DFT results

We ran SCAN on monoclinic PdCrO$_{2}$ (space group C2/m) and found that its magnetization M is 0.00 μB per atom.

We ran LDA on tetragonal dimanganese arsenide (space group P4/nmm) (+2.4% uniaxial deformation along [110]) and found that its magnetization M is 1.68 μB per atom.

We ran LDA on tetragonal IrNi (space group P4/mmm) (lattice parameters set to CoNi values) and found that its magnetization M is 0.00 μB per atom.

We ran PBEsol on rhombohedral CoNi$_{2}$Cu$_{2}$ (space group R-3m) and found that its magnetization M is 0.52 μB per atom.

When cubic Ba$_{2}$GaVO$_{6}$ (space group Fm-3m) is calculated with r2SCAN, the magnetization M is 0.00 μB per atom.

When Ni2Ti4O9F2 (space group C2/m) is calculated with r2SCAN, the magnetization M is 0.23 μB per atom.

When orthorhombic BaInCoO$_{4}$ (space group P2$_{1}$2$_{1}$2$_{1}$) is calculated with PBE+U, the magnetization M is 0.00 μB per atom.

When Mn2Ni5 (space group Immm) is calculated with PBE, the magnetization M is 1.44 μB per atom.

When LaCo2P2 (space group I4/mmm) (on the lattice of LaCo2B2) is calculated with WC, the magnetization M is 0.00 μB per atom. In the lab, unstrained LaCo2P2 (tetragonal, I4/mmm) shows a saturation moment per atom of 0.156 μB (magnetic measurement).

When monoclinic Th$_{2}$FeS$_{5}$ (space group C2/c) (alternating spin-up and spin-down (001) planes) is calculated with rSCAN, the magnetization M is 0.00 μB per atom.

When a sheet of MoCl3 (+1.2% biaxial strain in its plane) is calculated with HSE06@PBE, the magnetization M is 0.25 μB per atom.

When spinel CdCr2S4 (space group Fd-3m) is calculated with LDA (VWN), the magnetization M is 0.86 μB per atom. Experimentally, it has a net moment of 0.857 μB/atom (at 2 K, by SQUID magnetometry, on a single crystal).